Calculated properties

We ran r2SCAN+SOC on Pd_Au (next to 2 Au and 8 Cu) in Au-Cu-Al compound Au₅Cu₄Al (space group P4/mmm) (1-in-20 replacement) (remark: doubtful: it includes the strain energy of another functional's geometry) and found that its ΔE_sub is -0.21 eV. We ran PBEsol+DMFT on Cr_Zn in wurtzite ZnSe (space group P6₃mc) (1-in-18 replacement) and found that its largest persistent d-electron local moment in the paramagnet is 3.916 μ_B and its largest unscreened (instantaneous) d-shell local moment is 3.981 μ_B. When Fe_Co in Nb-Ir-Co compound NbIrCo₂ (space group P4/mmm) (1-in-16 replacement) is calculated with GGA-PBEsol, the cell length a is 3.724 Å, the unit cell dimension c is 3.657 Å, the avg. dopant–NN distance (12 neighbors) is 2.617 Å and the volume change per atom is 0.082 %. When V_Fe× (next to 2 Co, 4 Fe, 2 Mn and 4 Ni) in Mn-Fe-Co-Ni compound MnFe₄CoNi₂ (space group P2/m) (periodic cell with 32 atoms) is calculated with HSE, the electronic DOS in a window of about ±0.4 eV centered on the Fermi energy is 0.348 states/eV per atom, the spin polarization ratio near the Fermi energy is -38.24 %, the total spin magnetic moment of the cell is 72.03 μ_B and the maximum local spin moment is 3.688 μ_B. When Cs2KNa3I6 (space group Cm) is calculated with MACE-MPA-0 (machine-learned potential), the mean atomic volume is 44.1 A^3/atom. We ran HSE on the (101) surface of EuFe2Si2 (space group I4/mmm) (10.9 Å film) and found that its electronic DOS in a window of about ±0.2 eV centered on the Fermi energy is 0.302 states/eV per atom, its spin polarization ratio near the Fermi energy is 32.35 % and its maximum local spin moment is 6.796 μ_B. When Y₂CSe (space group R-3m) is calculated with WC, the electronic DOS in a window of about ±0.4 eV centered on the Fermi energy is 0.128 states/eV per atom. When Bi_Sn in magnesium tin fluoride (MgSnF₆) (space group R-3) (1-in-4 replacement) is calculated with HSE, the cell length a is 5.464 Å, the unit cell dimension c is 13.81 Å, the avg. dopant–NN distance (6 neighbors) is 2.110 Å and the volume change per atom is 2.086 %. We ran WC on a film, in (100) orientation, of barium zinc titanium selenide (BaZnTiSe₄) (~12 Å thick, indexed on the ordered crystal's axes, outermost Se replaced by Te) and found that its valence band maximum below the vacuum level is 5.66 eV. When Hg2SiGeO6 (space group R-3) is calculated with HSE, the computed E_gap is 2.37 eV. We ran HSE on Pt_Ni (site 2 of 2) in manganese nickel antimonide (MnNi₆Sb) (space group P-6m2) (1-in-18 replacement) (remark: not the ground state; doubtful: it includes the strain energy of another functional's geometry) and found that its ΔE_sub is -0.56 eV. When ordered Zr₀.₅Ti₀.₅Pd₃ (space group P6₃/mmc) is calculated with HSE, the electronic DOS in a window of about ±0.4 eV centered on the Fermi energy is 0.229 states/eV per atom and the ΔH_mix relative to TiPd₃ (P63/mmc) and ZrPd₃ (P63/mmc) is 8.873 meV atom⁻¹. When Cd_In in Au-In compound Au₆In (space group P4/mmm) (1-in-4 replacement) is calculated with r2SCAN+SOC (remark: doubtful: it includes the strain energy of another functional's geometry), the ΔE_sub is -0.13 eV. We ran GGA-PBEsol on the Nb-W-Mo compound Nb₃WMo₂ (space group Cm) and found that its bulk elastic modulus is 236 GPa. When MnCs₂F₂Cl₄ (space group I4/mmm) is calculated with r2SCAN+rVV10, the maximum local spin moment is 2.661 μ_B. When La_Ag× (4-fold site) in La-Ag-Zn-In compound La₂Ag₃Zn₄In (space group P-4m2) (periodic cell with 30 atoms) is calculated with HSE, the electronic DOS in a window of about ±0.4 eV centered on the Fermi energy is 0.555 states/eV per atom. When V substituting for Al in AgAlTe2 (space group I-42d) (1 in 8) is calculated with DFT-LDA (remark: doubtful: it includes the strain energy of another functional's geometry), the ΔE_sub is 1.68 eV. When As substituting for Te in Ag2ZnSnS3Te (space group P1) (1 in 4) is calculated with DFT-LDA (remark: doubtful: the moment doesn't fit the electron count, so bands are partly filled on this k-mesh), the computed energy of the lowest unoccupied state relative to the highest occupied state is 0.000 eV. We ran vdW-DF-cx on the (010) surface of CrIrNi (space group P21/m) (10.4 Å film) and found that its electronic DOS in a window of about ±0.2 eV centered on the Fermi energy is 0.983 states/eV per atom. We ran r2SCAN+rVV10 on the (001) surface of NiBi2 (space group Pa-3) (9.7 Å film) and found that its electronic DOS in a window of about ±0.2 eV centered on the Fermi energy is 0.528 states/eV per atom. When a neutral S vacancy (site 1 of 6) in HfTaSnS6 (space group P3m1) (36-atom cell) is calculated with r2SCAN+D3(BJ), the electronic DOS in a window of about ±0.4 eV centered on the Fermi energy is 0.334 states/eV per atom. When CaF2-type UN₂(111) surface (film thickness 15.1 Å) is calculated with LDA+SOC, the computed E_gap is 0.63 eV. We ran GGA-PBEsol on zirconium tantalum silicide (ZrTaSi) (space group P4/nmm) (remark: without LO-TO splitting) and found that its top zone-centre optical mode is 358 cm⁻¹. We ran r²SCAN on Sr3SiO (space group Imma) and found that its computed max. energy gap near EF is 0.422 eV and its computed energy of the lowest unoccupied state relative to the highest occupied state is 0.422 eV. When Sr3SiO (Pnma) is measured, the optical gap is 0.84 eV (from a Tauc plot for a direct gap, at room temperature, by diffuse reflectance, on a pressed powder). We ran optPBE-vdW on Ba₅Ge₂Bi (space group I4/mcm) and found that its electronic DOS in a window of about ±0.4 eV centered on the Fermi energy is 0.523 states/eV per atom. We ran r2SCAN+SOC on Ir_Ru in ruthenium zinc oxide (Ru₂ZnO₆) (space group P4₂/mnm) (1-in-8 replacement) and found that its ΔE_sub is 0.57 eV. When Ir substituting for Ge in Zr3GeO8 (space group I-42m) (1 in 4) is calculated with r²SCAN, the cell length a is 5.038 Å, the unit cell dimension c is 10.48 Å, the avg. dopant–NN distance (4 neighbors) is 1.947 Å and the volume change per atom is 0.720 %. We ran r²SCAN on the (100) surface of Y2Pd2Cu3 (space group C2/m) (13.3 Å film) and found that its E_surf is 1.31 J m⁻². We ran GGA-PBEsol on Sr₂GeNAs(010) surface (space group P2₁/m) (film thickness 5.9 Å) and found that its computed direct band gap is 0.617 eV. We ran N12 on barium calcium manganese oxide (BaCaMn₂O₅) (space group P4/mmm) (remark: not the ground state) and found that its computed E_gap is 0.00 eV. When Pd₃PtTe₄Se₄ (space group Cm) is calculated with OFR2 (remark: doubtful: it includes the strain energy of another functional's geometry), the formation energy from the elements is -0.37 eV per atom. We ran r²SCAN on Au5Ga2SnPb (space group Cm) and found that its mean atomic volume is 20.8 A^3/atom.